PET-OMAD-S (machine-learned potential) run on Cd4Zn2Se3S3 (#6), 1:1 superlattice finished: shear modulus (Hill average) = 19.18 GPa, Young's modulus (Hill average) = 51.86 GPa
GGA-PBEsol run on ordered CdS0.5Se0.5 (#156) finished: formation energy = -0.58 eV per atom
r2SCAN+D3(BJ) run on SnS2, sheet, two layers, parallel, S over Sn finished: calculated band gap = 1.66 eV
r²SCAN run on Fe2CoNi2 (Cm) finished: magnetic moment = 1.78 μB per atom
GGA-PBEsol run on NbCr2RuCN (Pm), 2 + 2 superlattice finished: calculated band gap = 0.00 eV
rSCAN run on PtSSe, nanosheet, bilayer, one layer rotated by 180°, Se directly above Se (remark: doubtful) finished: ionization energy = 6.21 eV
PBE+D3(BJ) run on VSnSe4 (#10) finished: calculated band gap = 0.00 eV
DFT-LDA run on carbon, nanosheet (remark: doubtful) finished: work function = 4.49 eV
PBE+D3(BJ) run on ScBiSe2Te, sheet, two layers, turned 180°, Te over a deeper Se finished: binding energy of the two layers = 0.376 J/m²
PET-OMAD-S (machine-learned potential) run on AlBN2 (#156) finished: formation energy = -1.06 eV per atom
GGA-PBEsol run on Cd2MgZnAs2I2 (#6), 1:1 superlattice finished: volume = 31.3 Å³ per atom
DFT-LDA run on Pb2Sn2Se2TeS (#123), 1:1 superlattice finished: formation energy = -0.42 eV per atom
GGA-PBEsol run on W2TiRuIr4 (#25), 2:2 superlattice finished: density of states within about 0.4 eV of the Fermi level = 0.750 states/eV per atom
PBE+D3(BJ) run on platinum ditelluride, nanosheet, bilayer, one layer rotated by 180°, Te directly above Te finished: electron affinity = 4.21 eV
r2SCAN+rVV10 run on ScSbTe3, nanosheet, bilayer, 180° twist, Te on top of Sb (remark: doubtful: the gap is so narrow that the bands may be crossed or inverted) finished: calculated band gap = 0.05 eV
GGA-PBE run on Ru2Co3Ni3 (#115) finished: density = 9.779 g/cm³, mean distance to the nearest neighbour = 2.542 Å, lattice constant a = 3.633 Å, lattice constant c = 7.140 Å, mean distance from Ru to its 12 nearest neighbours = 2.554 Å
r²SCAN run on BiAsSe2Te, nanosheet, bilayer, 180° twist, Te on top of Se (remark: doubtful) finished: electron affinity = 5.29 eV
SevenNet-0 (machine-learned potential) run on TaNbAsP (Imm2), 1 + 1 superlattice finished: shear modulus (Hill average) = 60.39 GPa, Young's modulus (Hill average) = 162.1 GPa, highest zone-centre vibration of the computed cell = 334.5 cm⁻¹
GGA-PBEsol run on rhombohedral trinickel diselenide (#155) finished: density of states within about 0.4 eV of the Fermi level = 0.476 states/eV per atom
GGA-PBE run on NaLiNb2O6 (#146), 2:2 superlattice finished: volume = 11.7 Å³ per atom
GGA-PBE run on CoNiGeSi (#6), 2:2 superlattice finished: volume = 12.7 Å³ per atom
HSEsol run on MoSSe, sheet, two layers, parallel, S over a hollow (remark: doubtful) finished: ionization energy = 4.88 eV
DFT-LDA run on Ti2Te2P, nanosheet, bilayer, one layer rotated by 180°, Te directly above Te finished: density of states within about 0.2 eV of the Fermi level = 0.475 states/eV per atom
PET-OMAD-S (machine-learned potential) run on MoGeSi (#107) finished: volume = 14.0 Å³ per atom
GGA-PBEsol run on NaAgCl2 (#123), 1:1 superlattice finished: mean electronic relative permittivity = 4.022, long-wavelength refractive index (mean over directions) = 2.006
PET-OMat-S (machine-learned potential) run on CuNiMnIn (#129), 1:1 superlattice finished: shear modulus (Hill average) = 31.64 GPa, Young's modulus (Hill average) = 87.14 GPa, Poisson's ratio (Hill average) = 0.377, longitudinal speed of sound in a polycrystal = 4.348 km/s, transverse speed of sound in a polycrystal = 1.930 km/s, elastic Debye temperature = 267.3 K
HSE06@PBE run on SrZn2N2 (P-3m1) finished: calculated band gap = 1.58 eV; vs expt.: band gap = 1.6 eV (powder)
DFT-LDA run on SnPbSSe (#6), 2:2 superlattice finished: formation energy = -0.49 eV per atom
DFT-LDA run on MnFeCo (#107) finished: density of states within about 0.4 eV of the Fermi level = 1.399 states/eV per atom, spin polarisation near the Fermi level = 14.85 %, largest spin moment on one atom = 2.069 μB
DFT-LDA run on TaNbW2Mo2 (#39), 2:2 superlattice finished: volume = 15.9 Å³ per atom
DFT-LDA run on Ta6SnSb (#200), 1:1 superlattice (remark: doubtful) finished: density of states within about 0.4 eV of the Fermi level = 0.674 states/eV per atom
PW91 run on Fe2Pt4CuNi (#123), 1:1 superlattice (remark: not the ground state) finished: density of states within about 0.4 eV of the Fermi level = 0.824 states/eV per atom, spin polarisation near the Fermi level = -53.61 %, largest spin moment on one atom = 3.245 μB